DFT results

LC-ωPBE run on Th3P4-type Hf3N4, +3% uniaxial strain along [110] finished: theoretical E_g = 6.77 eV [lab value: unstrained Hf3N4 (cubic (c-Hf3N4), I-43d): band gap 1.8 eV]
DFT-HSE06 run on SrZrN2 (#166) finished: a-axis lattice constant = 3.360 Å, length of lattice vector c = 17.70 Å, density ρ = 5.955 g cm⁻³, mean distance to the closest neighbouring atom = 2.359 Å, average distance from Sr to its 6 nearest neighbors = 2.627 Å [lab value: a = 3.373, c = 17.676 Å (powder X-ray diffraction)]
rSCAN run on NaGaAs (#12) finished: V/N = 23.3 A^3/atom
DFT-r2SCAN run on rutile SnO2 finished: a-axis lattice constant = 4.766 Å, length of lattice vector c = 3.208 Å, density ρ = 6.869 g cm⁻³, mean distance to the closest neighbouring atom = 2.062 Å [lab value: a = 4.738, c = 3.188 Å (rutile, 299 K, X-ray diffraction), density 6.99 g/cm³]
DFT-PBEsol run on CrGeS2 (R-3m), on the lattice of CrSnS2 finished: electronic density of states near the Fermi level (within about 0.2 eV) = 0.624 states/eV per atom, average v_F = 3.245 10⁵ m/s, spin polarization near E_F = 77.88 %, highest spin moment of any atom = 2.589 Bohr magnetons
HSE06+D3(BJ) run on Ag2Bi2O2SSe (#99) finished: theoretical E_g = 1.24 eV
HSEsol run on SrMgCu2Si2 (#164) finished: theoretical E_g = 0.00 eV
r2SCAN+D4 run on Cd2Zn3S2Se3 (#44), +0.5% biaxial strain in the (001) plane finished: strain energy = 0.238 meV/atom, average in-plane stress (σ_xx + σ_yy)/2 (tensile > 0) = 0.325 GPa
GFN1-xTB (tight binding) run on Ga3InP3Sb (#38) finished: lowest Γ-point phonon frequency excluding acoustic modes (imaginary reported as negative) = 38.09 cm^-1
BEEF-vdW run on In3Sn (#221) finished: V/N = 29.0 A^3/atom
SevenNet-l3i5 (machine-learned potential) run on TaNiCu4 (#216) finished: longitudinal sound velocity v_l (polycrystalline) = 5.320 km s⁻¹, polycrystalline transverse sound velocity = 2.058 km s⁻¹, elastic-constant Debye temperature T_D = 299.4 K
DFT-HSE06 run on Mn2RuC6As6 (P-31m) finished: lowest Γ-point phonon frequency excluding acoustic modes (imaginary reported as negative) = 32.36 cm^-1